| Compound | Space group | System | Functional | Remark | Result | measured |
|---|---|---|---|---|---|---|
| COW2 | P-6m2, #187 | at 15 GPa | PBE | - | average volume per atom 10.4 Å^3/atom | - |
| AsGaIn4Sb4 | R-3m, #166 | at 2 GPa | AM05 | doubtful | average DOS within approximately ±0.2 eV of the Fermi level 0.580 states/eV per atom | - |
| GaSSeTl | P-6m2, #187 | +2% uniaxial strain along [11-20] | rVV10 | - | computed band gap 0.00 eV | - |
| lanthanum iodide (LaI3) | P63/m, #176 | - | PW91 | - | computed minimum direct energy gap 2.253 eV | - |
| CuPt-type copper gallium sulfide | - | - | PET-OMat-S (machine-learned potential) | - | average volume per atom 19.3 Å^3/atom | CuGaS2 (I-42d): volume 18.75 Å³/atom (diffraction) |
| FeCoPtNi | Pmmm | +0.8% uniaxial strain along [001] | PBEsol | - | maximum distance from Co to its first-shell neighbors 2.584 Å | - |
| Sr2MoCrO6 | P4/mmm | - | PBE | not the ground state; doubtful | average DOS within approximately ±0.2 eV of the Fermi level 0.316 states/eV per atom; spin polarisation near the Fermi level 22.22 %; maximum local spin moment 2.527 μ_B | - |
| Fe4HfSc | F-43m, #216 | +3% biaxial strain in the (110) plane | PBE | - | total magnetic moment per atom 1.03 μ_B/atom | - |